First-principles data

SrMg4S5 in C2/m by PBEsol => direction-averaged optical dielectric constant 5.554, orientationally averaged refractive index in the long-wavelength limit 2.357
Li4BaN2 in I41/amd by PBEsol (remark: doubtful) => direction-averaged optical dielectric constant 7.146, lattice thermal conductivity (κxx + κyy + κzz)/3 at 300 K 7.369 W/(m·K), phonon thermal conductivity κph in the plane normal to c at 300 K 9.635 W/(m·K), lattice thermal conductivity in the c direction at 300 K 2.835 W/(m·K), mean κ_lat of the monoisotopic crystal at T = 300 K 7.537 W/(m·K), orientationally averaged refractive index in the long-wavelength limit 2.673
Cs3K3BrCl2I3 in Cm by EV93 => direction-averaged optical dielectric constant 2.534, orientationally averaged refractive index in the long-wavelength limit 1.592
LaNbS4 in I4_1/a by r2SCAN+D3(BJ)-ATM => direction-averaged optical dielectric constant 7.609, orientationally averaged refractive index in the long-wavelength limit 2.758
Be2Mg2Se3Te in R3m, -1% uniaxial strain along [1-100] by PBEsol (remark: doubtful) => direction-averaged optical dielectric constant 5.949, orientationally averaged refractive index in the long-wavelength limit 2.439
Sr2AuO2I in R-3m by r2SCAN+D4 => direction-averaged optical dielectric constant 3.909, orientationally averaged refractive index in the long-wavelength limit 1.977, birefringence (ne − no) 0.030
ScIn3Se6 in R3, using the ScIn3S6 cell parameters by PBEsol (remark: doubtful) => direction-averaged optical dielectric constant 11.75, orientationally averaged refractive index in the long-wavelength limit 3.428
FrRbK2OBr2 in I4mm by PBEsol (remark: doubtful) => direction-averaged optical dielectric constant 3.001, orientationally averaged refractive index in the long-wavelength limit 1.732
Ba4N2HBr in R-3m, -1.5% (0001) biaxial strain by PBEsol (remark: doubtful) => direction-averaged optical dielectric constant 6.327, orientationally averaged refractive index in the long-wavelength limit 2.515
Ba3SrTa2O9 in P-3m1, +2% (0001) biaxial strain by EV93 => direction-averaged optical dielectric constant 4.261, orientationally averaged refractive index in the long-wavelength limit 2.064, birefringence (ne − no) -0.060
LiScNiSi in F-43m by PBEsol (remark: doubtful) => direction-averaged optical dielectric constant 20.07, orientationally averaged refractive index in the long-wavelength limit 4.480
KLiCdO2 in P3m1 by PBEsol (remark: doubtful) => direction-averaged optical dielectric constant 4.128, orientationally averaged refractive index in the long-wavelength limit 2.032
Na2Ca2AsP in P-4m2 by r2SCAN+D3(BJ) => direction-averaged optical dielectric constant 5.525, orientationally averaged refractive index in the long-wavelength limit 2.350, birefringence (ne − no) 0.001
MgAl2SeS3 in Cm by r2SCAN => direction-averaged optical dielectric constant 4.378, orientationally averaged refractive index in the long-wavelength limit 2.092
GeO2 in C2/c by r2SCAN => direction-averaged optical dielectric constant 3.018, orientationally averaged refractive index in the long-wavelength limit 1.737 [experimental value: GeO2 (P42/mnm): electronic permittivity 4.1 (in the basal plane); GeO2 (amorphous): refractive index 1.603 (at 656 nm)]
Ag2SrSnCl6 in R3 by r2SCAN => direction-averaged optical dielectric constant 3.596, orientationally averaged refractive index in the long-wavelength limit 1.896, birefringence (ne − no) -0.040